First-principles data

Compound  Space group  Case  measured  Theory  Remark  Result
ordered InSe0.5S0.5  Amm2, #38  -  -  r2SCAN+D3(BJ)  -  total-energy difference E − E(ordered Pm) 3.193 meV/atom
Ni4AgCuSn2  P4/mmm, #123  strained +2.25% in shear between [100] and [001]  -  DFT (LDA)  -  density of states within about 0.2 eV of the Fermi energy 0.611 states/eV per atom
Sc2SnHfO6  R-3, #148  at 3 GPa  -  r2SCAN+rVV10  -  average volume per atom 13.6 Å³/atom
face-centered cubic Ta  -  -  -  DFT (LDA)  -  density of states within about 0.2 eV of the Fermi energy 1.201 states/eV per atom; Fermi-surface average of vF 5.889 10⁵ m/s; total energy with respect to the body-centered cubic phase 295.5 meV/atom
Au2Cu  P63/mmc  -  -  PET-OMat-S (machine-learned potential)  -  enthalpy of formation -0.01 eV per atom
InAl2AsBi2  Cm, #8  -  -  DFT-PBE  -  softest optical mode frequency at q = 0 (negative if unstable) 30.09 cm-1
BiSb3Se3Te3  R3m, #160  +2.4% (001) biaxial strain, out-of-plane dimension fixed  -  PBE+D3(BJ)  -  energy difference ΔE with respect to the unstrained lattice 10.84 meV/atom; half-trace of the in-plane stress tensor (compression negative) 2.345 GPa
PdNb2Se6  -  freestanding sheet  -  DFT-r2SCAN  -  avg. NN distance rNN 2.531 Å; vertical height h between the lowest and highest atoms 3.878 Å; lattice parameter along the a axis 3.401 Å; b lattice parameter 19.03 Å; average nearest-neighbor distance at the 3-coordinate Se site 2.601 Å
Cu5Co3  P-6m2, #187  -  -  SevenNet-l3i5 (machine-learned potential)  -  enthalpy of formation 0.33 eV per atom
LaYAl2O6  Imm2  -  -  DFT-PBEsol  -  average volume per atom 10.5 Å³/atom
NiAs-type CrSb  P63/mmc  +1.2% biaxial strain in the (10-10) plane  CrSb (P63/mmc): ordered moment 3.2 μB (for Cr, give or take 0.4, at 25 K, by polarised neutron diffraction, on a single crystal)  WC  -  density of states within about 0.2 eV of the Fermi energy 0.522 states/eV per atom; Fermi-surface average of vF 4.952 10⁵ m/s; spin polarization P close to the Fermi level 29.27 %; largest on-site spin moment 3.000 μB
ordered Mg0.5Zn0.5O  Cm, #8  Cm atomic arrangement with 56% mixed pairs  -  DFT (LDA)  doubtful: it includes the strain energy of another functional's geometry  enthalpy of formation -2.29 eV per atom
ordered Si1.5Ge1.5N4  Pm, #6  -  -  DFT-PBE  -  calculated minimum vertical band gap 3.327 eV
Cu2ZnGeTe4  I-42m, #121  -  -  PBE+D3(BJ)  -  average volume per atom 27.5 Å³/atom
In3Ga3Al2As8  P3m1  -1.2% biaxial strain in the (0001) plane  -  DFT-PBE  -  lattice parameter along the a axis 4.119 Å; lattice constant c 27.67 Å; mass density 4.930 g/cm³; avg. NN distance rNN 2.525 Å; shortest Ga–X distance (X in the first shell) 2.500 Å; first-shell Ga bond distance (max.) 2.520 Å
LaTaO2S2  R-3m, #166  -  -  DFT-PBE  doubtful: it includes the strain energy of another functional's geometry  enthalpy of formation -1.79 eV per atom